DFT results

C₉H₅O₅Re [P-1] by r2SCAN+rVV10 → field gradient Vzz (Re) 9.18 ×10²¹ V/m², field gradient's asymmetry (Re) 0.46, quadrupole coupling size (Re) 430 MHz, highest NQR line (Re) 124 MHz
CuFePd₆ [P4/mmm] by DFT-r2SCAN → shear modulus 58.1 GPa, Young's modulus 157 GPa, Poisson ratio 0.35, density 11 g/cm³, hydrostatic bulk modulus 181 GPa, universal anisotropy index 1.4
HgO₆V₂ [Pbca] by DFT-r2SCAN → volume 12 Å³ per atom [measured: volume = 11.69 Å³/atom (293 K, diffraction)]
Ca₂Sc₃Sn₄ [P2₁/c], 119Sn Mössbauer resonance by DFT-r2SCAN → mean isomer shift against CaSnO3 or SnO2 1.86 mm/s
BiF₆LiZn [P-31c] by DFT-HSE06 → calculated band gap 6.0 eV
ZrRuRhIn [F-43m] by DFT-r2SCAN → absorption of a small sphere in water (400 to 700 nm) 9.9 μm²/μm³, absorption of a small sphere in water (700 to 1350 nm) 3.8 μm²/μm³
Fe2Pd8Sn [C2/m], 119Sn Mössbauer spectrum by DFT-r2SCAN → isomer shift against CaSnO3 or SnO2 (Sn) 1.51 mm/s, quadrupole splitting (Sn) 0.64 mm/s, field gradient Vzz (Sn) -7.67 ×10²¹ V/m², field gradient's asymmetry (Sn) 0.12
C₈H₅CoKO₅ [C2/c] by r2SCAN+rVV10 shifted to the HSE06 gap → refractive index at 589 nm (nearly perpendicular to the ab plane) 1.68, refractive index at 589 nm (along b) 1.76, refractive index at 589 nm (at 8° from a) 1.83
β-Bi₂Pd by r2SCAN+rVV10 → unscreened plasma energy of free electrons 6.45 eV, least unscreened plasma energy over polarisations 5.65 eV, lowest plasmon 13.82 eV, plasmonic quality −ε1/ε2 at 633 nm 0.19, sunlight absorbed by an opaque piece 36 %, daylight through a 10 nm film 16 %
Ag₄La₅Mg₄ [I4/m] by DFT-r2SCAN → field gradient Vzz (Mg) 0.79 ×10²¹ V/m², field gradient's asymmetry (Mg) 0.26, quadrupole coupling size (Mg) 3.82 MHz, highest NQR line (Mg) 1.13 MHz, field gradient Vzz (Ag) 9.26 ×10²¹ V/m², field gradient's asymmetry (Ag) 0.80
Au₂InSn [Pmmn] by DFT-r2SCAN → volume 22 Å³ per atom
Ba₃Ir₄Zn₄ [I-43m] by DFT-r2SCAN → field gradient Vzz (Ba) -15.2 ×10²¹ V/m², field gradient's asymmetry (Ba) 0.00, quadrupole coupling size (Ba) 87.0 MHz, highest NQR line (Ba) 43.5 MHz, field gradient Vzz (Zn) -9.96 ×10²¹ V/m², field gradient's asymmetry (Zn) 0.00
GaMn₄Ta₃ [P4/mmm] by DFT-r2SCAN → mean Bader basin volume (Ta) 15.3 Å³, mean Bader basin volume (Mn) 13.6 Å³, mean Bader basin volume (Ga) 16.1 Å³
SrAu8Bi3 [R3m] by DFT-r2SCAN → permittivity at 633 nm (ε1) -4.0, permittivity at 633 nm (ε2) 29
CNiY₂Zn [P4/mmm] by DFT-r2SCAN → reflectance (450 nm) 49 %, reflectance (550 nm) 52 %, reflectance (633 nm) 47 %, reflectance (650 nm) 47 %
C₈H₅NiS₃Se₂ [P2₁] by r2SCAN+rVV10 → nearest neighbours (C–H) 1.08 Å, nearest neighbours (C–C) 1.36 Å, nearest neighbours (C–S) 1.66 Å, nearest neighbours (C–Se) 1.87 Å, nearest neighbours (Ni–C) 2.07 Å